{"formula": "hexagonal Ga3 Ni1 Ru2 Zr3", "sg": "P-62m, no. 189", "xc": "r2SCAN meta-GGA", "mean atomic volume [Å³ per atom]": 16.4}
{"formula": "cubic Ga1 Mg1 Rh1 Sc1", "sg": "F-43m, no. 216", "xc": "r2SCAN meta-GGA", "mean atomic volume [Å³ per atom]": 16.7}
{"formula": "langasite-type La3Zn3Ge2SbO14", "xc": "r2SCAN meta-GGA", "mean atomic volume [Å³ per atom]": 13.7, "experiment": "La3Zn3Ge2SbO14 (C2): volume = 13.53 Å³/atom (diffraction)"}
{"formula": "C5H18N2O21Se6V3", "sg": "P1", "xc": "r²SCAN+U+rVV10", "mean atomic volume [Å³ per atom]": 10.6, "experiment": "volume = 10.77 Å³/atom (100 K, diffraction)"}